Simulation summary

orthorhombic Tl2SeO4 (thallium selenate) (space group Pnma) by BEEF-vdW (remark: it relaxed far from the starting structure) → volume per atom 21.6 Å^3/atom; vs measured: volume = 18.91 Å³/atom (diffraction)
NiCr2O4 (space group Fd-3m) by HSEsol → B_0 204 GPa; vs measured: NiCr2O4 (I41/amd): bulk modulus = 183 GPa (powder, 300 K, synchrotron XRD in helium-loaded diamond-anvil cell)
tetragonal CdMoTeO6 (cadmium telluromolybdate) (space group P-421m), based on the r²SCAN-rVV10 crystal structure by G₀W₀@r2SCAN → computed E_g (direct) 5.04 eV; vs measured: band gap = 3.59 eV (tetragonal)
LaPO4 (space group P21/c) by LDA → cell parameter a 6.414 angstrom, lattice parameter b 6.988 angstrom, cell length c 8.173 angstrom, unit-cell angle β 126.57 deg; vs measured: a = 6.839, b = 7.075, c = 6.508 Å (monazite, P21/n setting, powder XRD, on the paper's own axes)
orthorhombic TlPbI3 (thallium lead iodide) (space group Cmcm) by rVV10 → computed electronic band gap 1.93 eV; vs measured: optical gap = 2.17 eV (at an unstated temperature, by optical absorption, on a single crystal)
monoclinic Ba(N3)2 (barium azide) (space group P21/m) by HSE06+D3 → volume per atom 15.9 Å^3/atom
antifluorite beryllium carbide by PET-OMATPES (a learned potential that was trained on r2SCAN), at its own relaxed structure and not DFT's → E_form -0.31 eV atom⁻¹; vs measured: formation enthalpy = -28 kcal/mol (298 K)
monoclinic ZrCl4 (zirconium tetrachloride) (space group P2/c) by PBEsol → volume per atom 30.5 Å^3/atom; vs measured: volume = 27.82 Å³/atom (diffraction)
cubic Ca3Al2Si3O12 (space group Ia-3d) by rev-vdW-DF2 → G_iso 102 GPa, Young's modulus (isotropic average) 253 GPa, polycrystalline Poisson's ratio ν 0.239, second-order elastic constant C11 306 GPa, second-order elastic constant C12 88.4 GPa, second-order elastic constant C13 88.4 GPa; vs measured: shear modulus = 108.9 GPa (cubic garnet, single crystal, Brillouin spectroscopy), Poisson's ratio = 0.24 (grossular, isotropic mean value for mineral), C11 = 321.7 GPa (grossular, garnet, single crystal, 298 K, 99 mol% grossular), C12 = 91.2 GPa (grossular, garnet, single crystal, 298 K, 99 mol% grossular)
MnWO4 (space group P2/c) by PBE+D3 (remark: D3 may have made this false) → optical permittivity ε_opt 8.52; vs measured: electronic permittivity = 6.25 (monoclinic wolframite-type, single crystal, along c, 10 K, polarized infrared reflectivity)
kesterite copper zinc germanium sulfide (space group I-4) by r2SCAN → volume per atom 18.6 Å^3/atom
orthorhombic palladium disulfide by PBE → computed electronic band gap 0.72 eV; vs measured: band gap = 0.7 eV
beta-sodium disulfide (space group P63/mmc) by SCAN → computed electronic band gap 1.60 eV
monoclinic KEuSiS4 (space group P21) by B3LYP → computed E_g (direct) 1.28 eV; vs measured: band gap = 1.72 eV
rock-salt cerium nitride by vdW-DF3-opt2 → total magnetic moment per atom 0.16 μB/atom
cubic perovskite potassium manganese fluoride by SCAN → G_iso 30.2 GPa, Young's modulus (isotropic average) 79.6 GPa, polycrystalline Poisson's ratio ν 0.318, second-order elastic constant C11 132 GPa, second-order elastic constant C12 43.5 GPa, second-order elastic constant C13 43.5 GPa; vs measured: shear modulus = 30.96 GPa (cubic perovskite, 298 K, Hill average of single-crystal elastic constants, ultrasonic pulse), Poisson's ratio = 0.294 (cubic perovskite, 298 K, Hill average of single-crystal elastic constants, ultrasonic pulse), C11 = 114.6 GPa (perovskite, single crystal, 298 K, Brillouin light scattering), C12 = 40.5 GPa (cubic, single crystal, Brillouin scattering)
monoclinic Bi2CdS4 (space group C2/m) by HSEsol → cell parameter a 12.988 angstrom, lattice parameter b 3.946 angstrom, cell length c 14.640 angstrom, unit-cell angle β 115.67 deg; vs measured: a = 13.12, b = 3.986, c = 14.623 Å (single crystal, 296.2 K, single-crystal X-ray diffraction, on the paper's own axes)
chalcostibite copper antimony disulfide by r2SCAN → ε(0) 21.3; vs measured: static permittivity = 100 (295 K, at 10 GHz, along chain axis)
Y3Fe5O12 (space group Ia-3d), on the r2SCAN+U structure by r2SCAN+U with independent particles and r2SCAN+U's gap, at long wavelengths → refractive index 2.20, optical birefringence 0.000; vs measured: refractive index = 2.22 (single crystal, at 1153 nm)
alpha-iron(III) oxide by r2SCAN → E_form -1.69 eV atom⁻¹; vs measured: formation enthalpy = -822 kJ/mol (hematite)
Mo5Ge3 (space group P63/mcm) by HSE06+D3 → Mo spin moment 0.43 μB
tetragonal ordered In0.5Al0.5P (space group I-42d), single point on the r2SCAN geometry by LC-ωPBE → computed electronic band gap 6.63 eV; vs measured: In0.5Al0.5P (alloy, F-43m): smallest direct gap = 2.61 eV (film, 6e+17 carriers per cm³, p-type cladding layer in laser structure, photoreflectance)
Fe2(SeO3)3 (space group P63/m) by r2SCAN+rVV10 → cohesive energy per atom 4.25 eV atom⁻¹
NaB15 (space group Imma) by BLYP → E_form -0.10 eV atom⁻¹